First-principles data

LaRuFeP2 (I-4m2)
functional: r²SCAN+SOC
density of states within about 0.4 eV of the Fermi level: 0.563 states/eV per atom

CaIn2TeS3 (C2)
functional: HSE
volume: 28.5 Å³/atom

WSSe (Pmma), freestanding sheet, number of layers: 1
functional: HSE12s
calculated band gap: 2.04 eV
experimental value: WSSe (P3m1): optical gap = 1.84 eV (film, 1 layer, photoluminescence band centre)

TaNb14Rh (P4/mmm), V_Nb⁰ defect (site 5 of 5), 32-atom host supercell
functional: r²SCAN
density of states within about 0.4 eV of the Fermi level: 1.068 states/eV per atom

Pd2Si (P31m), Ga substituting for Pd (11-fold site), 1 in 18
functional: HSE
remark: doubtful: it includes the strain energy of another functional's geometry
substitution energy: 1.44 eV

NbN (P-62m), Mo substituting for Nb (3-fold site), 1 in 18
functional: OFR2
density of states within about 0.4 eV of the Fermi level: 0.210 states/eV per atom

MgSeO3 (Pnma), (100)-oriented surface, 11.8 Å thick film
functional: r²SCAN
ionization potential: 6.91 eV

Pt4S3Se3Te2 (Cm), freestanding sheet, 2 ML
functional: HISS+SOC
remark: doubtful: this k-mesh is coarse for a metal
electron affinity: 5.28 eV

BaTaRhO6 (P312), Cl substituting for O, 16.7% Cl
functional: r²SCAN+rVV10
net spin moment of the cell: 1 μB
largest spin moment on one atom: 0.544 μB

L21 GdPd2In, Ca_Gd defect, on 1 of 8 sublattice sites
functional: GGA-PBEsol
substitution energy: 0.56 eV

Pb7Se4Te3 (Cm)
functional: AM05
calculated widest gap near the Fermi level: 0.494 eV
calculated gap between filled and empty levels: 0.494 eV

Ba4As2O (I4mm), (100) surface, 10.1 Å film
functional: GGA-PBEsol
electron affinity: 1.48 eV

Mg9In2Al (P4/mmm), Mg_In⁰ defect, 48-atom host supercell
functional: DFT-LDA
density of states within about 0.4 eV of the Fermi level: 0.405 states/eV per atom

DyCuOSe (P4/nmm), (101)-oriented surface, 3.5 Å thick film
functional: GGA-PBEsol
remark: not the ground state; doubtful
density of states within about 0.2 eV of the Fermi level: 1.733 states/eV per atom

Ba2AuN (R-3m), (11-20)-oriented surface, 10.0 Å thick film
functional: HSE
calculated band gap: 1.00 eV

chalcopyrite CuInTe2
functional: HSE
calculated widest gap near the Fermi level: 1.060 eV
calculated gap between filled and empty levels: 1.060 eV
experimental value: band gap = 0.95 eV (chalcopyrite, 298 K)